Computed values

PbBiAsSe5 (P-1)
functional: r2SCAN
formation energy: -0.27 eV per atom

hexagonal SrZnOTe (No. 186)
functional: HSE06
remark: doubtful: it includes the strain energy of another functional's geometry
formation energy: -1.75 eV per atom

B2 uranium arsenide
functional: SevenNet-l3i5 (machine-learned potential)
formation energy: -0.59 eV per atom
lab value: UAs (Fm-3m): formation enthalpy = -234.3 kJ/mol (298.15 K, National Bureau of Standards selected thermochemical value)

orthorhombic Ba3CaS4 (No. 51)
functional: optB88-vdW
remark: doubtful: it includes the strain energy of another functional's geometry
formation energy: -2.47 eV per atom